Calculated properties

With RPBE, we obtain for AlCu (11-20) [R-3m, #166] (8.3 Å film) a work function of 4.4 eV. With PBE, we obtain for the (100) surface of Pd2Ni3 [C2/m] (11.2 Å film) a work function of 4.8 eV. Calculations on LuReNiAl (110) [F-43m, #216] (6.7 Å film) with PBE yield a work function of 3.8 eV. Calculations on a freestanding sheet of TiPtSe2Te2 [Pm, #6] (1 layer) with LDA (remark: doubtful) yield a work function of 4.6 eV. With optB88-vdW, we obtain for orthorhombic platinum silicide (100) [Pnma, #62] (5.6 Å film) a work function of 5.2 eV. Experiment gives PtSi (Pnma) a work function of 5.4 eV (approximate mid-value of reported values). Calculations on TaNbP2 (010) [Imm2, #44] (8.3 Å film) with PBEsol yield a work function of 4.8 eV. With PBE, we obtain for CrB-type nickel monoboride (100) (7.2 Å film) a work function of 5.0 eV. With PBEsol, we obtain for the (11-20) surface of niobium monocarbide (NbC) [P63/mmc, #194] (7.8 Å film) a work function of 3.8 eV. Measurements on NbC (Fm-3m) find a work function of 3.8 eV. Calculations on the (10-10) surface of nickel monoaluminide (NiAl) [R-3m, #166] (7.1 Å film) with PBE yield a work function of 4.4 eV. Experiment gives NiAl (CsCl structure (B2), Pm-3m) a work function of 4.81 eV ((110) face, photoemission low-energy cutoff). With PBE, we obtain for the (11-20) surface of AuAg [P-6m2] (10.2 Å film) a work function of 4.5 eV. Calculations on a freestanding sheet of HfZrSn2Se8 with MS2 yield a work function of 6.0 eV. With r2SCAN, we obtain for TiGeSi (110) [Fdd2, #43] (8.5 Å film) a work function of 4.3 eV. Calculations on the (0001) surface of hcp Fe [P63/mmc] (9.5 Å film) with PBE (remark: doubtful) yield a work function of 5.1 eV. As measured, Fe (Im-3m) has a work function of 4.7 eV (approximate). With PBEsol, we obtain for the (100) surface of Pd2SnGe [Pmn21] (7.1 Å film) a work function of 4.4 eV. With r2SCAN, we obtain for AlB2-type yttrium diboride (11-20) [P6/mmm, #191] (8.2 Å film) a work function of 3.0 eV. Calculations on the (100) surface of Co2HfSi2 [I4/mmm] (7.5 Å film) with PBE yield a work function of 4.6 eV. Calculations on HfTa2C3 (10-10) [P-3m1, #164] (8.3 Å film) with PBE yield a work function of 4.5 eV. Calculations on the (001) surface of Ta3Ge5Si [C2] (20.3 Å film) with PBEsol yield a work function of 4.7 eV. With PBE+D3(BJ), we obtain for a sheet of TaNI [P3m1] (1 layer) a work function of 3.5 eV. With PBE, we obtain for the (101) surface of L10 PtPd [P4/mmm] (13.5 Å film) a work function of 5.4 eV. Calculations on a Pb_Bi center in a sheet of BiSbS3 (1 in 4) with LAK (remark: doubtful) yield a work function of 6.2 eV. Calculations on TaNb3V2C6 (100) [C2/m, #12] (13.8 Å film) with r2SCAN yield a work function of 4.1 eV. With PBEsol, we obtain for SbSe3 (100) [P4/mmm, #123] (8.7 Å film) a work function of 4.5 eV. With PBEsol, we obtain for a thin (100)-oriented layer of K2Au3 (about 7 Å thick) a work function of 3.2 eV.